Compound; Space group; Method; Remark; Formation energy [eV per atom]; measured
Mg2TiSiO6; R3; LDA; doubtful: it includes the strain energy of another functional's geometry; -3.17; -
monoclinic Mo2SiGe3; #6; PBEsol; -; -0.31; -
AuSb4; Ccce; PBEsol; -; 0.08; -
Ta3Al; Pm-3n; WC; -; -0.11; Ta3Al (phase not stated): formation enthalpy -37.2 kJ/mol (298 K, Knudsen effusion mass spectrometry)
trigonal Sn2PbSi; #156; LAK; doubtful: it includes the strain energy of another functional's geometry; 0.25; -
monoclinic Hf2GeSiO8; #6; MACE-MPA-0 (machine-learned potential); -; -2.89; -
tetragonal Pb2TiSnO6; #107; PBEsol; -; -1.90; -
Zr2Ni; I4/mcm; PBEsol; -; -0.34; formation enthalpy -93.61 kJ/mol (298 K, direct synthesis calorimetry)